First-principles data

HgYCsSe3 in No. 63
functional: GW (G0W0 from r²SCAN)
theoretical Eg^dir: 2.83 eV
Z(VBM): 0.77
quasi-particle pole strength at the conduction band bottom: 0.80
theoretical Eg^SOC: 2.74 eV
theoretical minimum vertical band gap in the presence of SOC: 2.74 eV
experiment: band gap = 2.54 eV (single crystal, (001) face, single-crystal optical absorption), band gap = 2.54 eV (orthorhombic, single crystal, (001) face, measured on (001) crystal face)

C36H20N10O10Pb2 in No. 2
functional: r²SCAN+rVV10
theoretical Eg^dir: 2.70 eV
theoretical Eg^SOC: 2.67 eV